Calculated properties

* C10H4Br4N2 [Cc], at 2 GPa: PET-MAD-S 1.6+D3(BJ) (machine-learned potential) volume 13.4 Å³ per atom; vs observed: C10H4Br4N2 (Cc) at ambient pressure: volume 15.21 Å³/atom (110 K, diffraction)